DFT results

Calculations on the titanium vanadium silicide TiVSi4 in F222 with DFT (PBE) yield a ΔH_f of -0.50 eV/atom.
Calculations on a free-standing 2D crystal of CdCl2-type NiCl2 (2 layers) with r2SCAN0 yield an electron affinity of 3.10 eV.
With DFT (PBE), we obtain for the (010) face of FeTi2S2Se2 in C2/m (8.4 Å film) (remark: doubtful) a computed band gap E_g of 0.00 eV.
With DFT (PBEsol), we obtain for the (101) face of barium scandium oxide Ba3Sc2O6 in I4/mmm (12.1 Å film) an ionization potential (IP) of 4.28 eV.
Calculations on Mg2Pb intermetallic in Fm-3m with DFT (PBEsol) yield an average volume per atom of 26.9 Å³/atom. When it is measured, the volume is 26.38 Å³/atom (293 K, diffraction).
With r2SCAN meta-GGA, we obtain for the (100) face of cerium cobalt silicide CeCo2Si2 in I4/mmm (7.8 Å film) (remark: doubtful) a N(E) within ~0.2 eV of E_F of 1.018 states/eV per atom.
With PET-MAD-S 1.6+D3(BJ) (machine-learned potential), we obtain for the (110) face of niobium oxide NbO2 in I41/a (6.9 Å film) a surface energy per unit area of 1.22 J/m².
Calculations on the (11-20) face of rhombohedral LaOF (6.0 Å film) with DFT (PBEsol) yield an electron affinity of 1.15 eV.
With MEAM (force field), we obtain for the (0001) face of CoNi3 intermetallic in P63/mmc (6.0 Å film) a surface energy per unit area of 1.61 J/m².
With r2SCAN meta-GGA, we obtain for substitutional Bi on the Sn site in chalcopyrite CdSnP2 (1 in 8) an a of 5.954 angstrom, a cell length c of 11.68 angstrom, an average distance from the impurity site to the 4 nearest atoms of 2.688 angstrom and a relative change in mean atomic volume of 1.462 %.
With RPBE, we obtain for the cesium rubidium oxide CsRb3O4 in C2 a CBM effective mass of 0.73 mₑ.
Calculations on a free-standing 2D crystal of tungsten molybdenum telluride WMoTe4 in Cm (1 layer) with r2SCAN meta-GGA (remark: doubtful: it includes the strain energy of another functional's geometry) yield a ΔH_f of -0.17 eV/atom.
Calculations on the (11-20) face of TaMoCN in P3m1 (4.4 Å film) with PET-MAD-S 1.6 (machine-learned potential) yield a surface energy per unit area of 2.77 J/m².
With DFT (PBE), we obtain for substitutional In on the Zn site in nickel zinc selenide NiZnSe2 in R-3m (under -1.6% of biaxial strain in the (0001) plane ({111} on the underlying cubic axes), 1 in 7) an a of 3.573 angstrom, a cell length c of 18.90 angstrom, an average distance from the impurity site to the 6 nearest atoms of 2.810 angstrom and a relative change in mean atomic volume of 1.778 %.
Calculations on a sheet of Sb2S3 in R-3m (3 layers) with optB88-vdW yield a harmonic mean of the directional hole effective masses of 1.271 mₑ.
Calculations on the (11-20) face of yttrium aluminum nitride YAlN2 in P3m1 (3.4 Å film) with DFT (PBEsol) yield a surface energy per unit area of 0.99 J/m².
Calculations on the (001) face of rocksalt YS in Fm-3m (21.8 Å film) with DFT (PBEsol) yield an electron work function of 2.47 eV.
Calculations on the (10-10) face of hcp Sc (11.5 Å film) with DFT (PBE) yield a surface energy per unit area of 1.19 J/m².
With DFT (PBEsol), we obtain for the (11-20) face of tantalum vanadium carbide TaVC in P3m1 (6.0 Å film) an electron work function of 3.65 eV.
With HSE06@PBE, we obtain for substitutional Sb on the Se site in a sheet of Al2TeSe (1 in 9) (remark: doubtful) an ionization potential (IP) of 5.50 eV.
Calculations on 1T-PtSe2 (under +2.4% of biaxial strain in the (0001) plane) with GFN1-xTB (tight binding) (remark: doubtful: it relaxed to a cell whose proportions differ from the given one's by over 8%) yield a N(E) within ~0.4 eV of E_F of 0.431 states/eV per atom.
Calculations on the (110) face of BN in F-43m (5.1 Å film) with revTPSS yield a computed band gap E_g of 2.66 eV. As measured, bulk BN (zincblende, F-43m) has a band gap of 6.4 eV (300 K).
With RPBE, we obtain for Sr3ZrTi2O9 in Cmmm an average volume per atom of 13.3 Å³/atom.
Calculations on Ni3Sn4 intermetallic in C2/m with DFT (PBEsol) yield a N(E) within ~0.2 eV of E_F of 0.398 states/eV per atom.